Simulation summary

[SevenNet-l3i5 (machine-learned potential)] Ta6AuAg (space group #200), Pd-for-Ag substitution, 1 in 4: ΔE_sub = -1.6 eV
[PET-OMat-S (machine-learned potential)] NiTi2 (space group Fm-3m): volume = 17 Å³ per atom; vs lab value: NiTi2 (Fd-3m): volume = 14.94 Å³/atom (diffraction)
[PBE] L12 TiPt3 (space group Pm-3m), (111) surface, 11.3 Å film: work function φ = 5.2 eV; vs lab value: work function = 5.02 eV (single crystal, (111) face, ultraviolet photoelectron spectroscopy)
[BLYP] α-quartz germanium(IV) oxide, Br-for-O substitution, 1 in 18 (remark: doubtful: it includes the strain energy of another functional's geometry): ΔE_sub = 3.7 eV
[HSE06@PBE] Al3As2Sb(010) (space group #44), 18.8 Å film (remark: doubtful: the step to a band edge, which was taken from another method's bands, may not hold here): electron affinity (EA) = 4.0 eV
[rev-vdW-DF2] epsilon-GaTe (space group P-6m2), sheet, 2 layers: calculated energy band gap = 0.9 eV; vs lab value: GaTe (C2/m): band gap = 1.67 eV (nanostructure, 4 layers, room-temperature photoluminescence peak)
[PBEsol] GaAlAsSb (space group #25): volume = 26 Å³ per atom
[PBE+D3(BJ)] Cd3S2Se (space group P3m1) (remark: doubtful: it includes the strain energy of another functional's geometry): ΔE_f = -0.6 eV/atom
[PBE+D3(BJ)] CdCl2-type cadmium dibromide, 2D sheet, 2 layers: electron affinity (EA) = 4.1 eV
[PBEsol] HfSn3Se3S5, 2D sheet: mean NN distance = 2.571 Å, thickness t measured between outermost atomic centres = 3.265 Å, a-axis length = 7.383 Å, b = 7.385 Å, mean nearest-neighbour (NN) distance of selenium for a coordination number of 3 = 2.693 Å, mean nearest-neighbour (NN) distance of sulfur for a coordination number of 3 = 2.575 Å
[rVV10] Zr2SnMoTe8 (space group #10) (remark: not the ground state): magnetic moment = 0.1 μ_B/atom
[PET-OMat-S (machine-learned potential)] WGe(001) (space group #198), 7.5 Å film: surface energy per unit area = 1.7 J m-2